Computed values

r²SCAN predicts that α-O8Pb3V2 has an average volume per atom of 15.3 A^3/atom. Measurements on O8Pb3V2 (R-3m) find a volume of 16.27 Å³/atom (diffraction).

GGA-PBE predicts that IrTa3 [Pm-3n] has an average volume per atom of 17.2 A^3/atom.

r²SCAN gives BeCuSe3Zn [Cc] an average volume per atom of 19.9 A^3/atom.

r²SCAN gives CsAuSb [C2/m] an average volume per atom of 36.1 A^3/atom.

r2SCAN+rVV10 predicts that Br6Cs3Lu [P21/c] has an average volume per atom of 41.4 A^3/atom.

r²SCAN predicts that Ca2GeNi3 [R-3m] has an average volume per atom of 15.9 A^3/atom.

r2SCAN+U gives Cl10K2Ni3Tl2 [I4/mmm] an average volume per atom of 23.9 A^3/atom.

r2SCAN+rVV10 predicts that MgSn2F6 [P3m1] has an average volume per atom of 14.7 A^3/atom.

GGA-PBE predicts that MnPZr [P-62m] has an average volume per atom of 14.5 A^3/atom.

r²SCAN gives CoIr6Re [P4/nmm] an average volume per atom of 13.9 A^3/atom.

r²SCAN predicts that CrGe [Amm2] has an average volume per atom of 16.2 A^3/atom.

r2SCAN+rVV10 gives Ag3Au2In5Se10 [P1] an average volume per atom of 27.3 A^3/atom.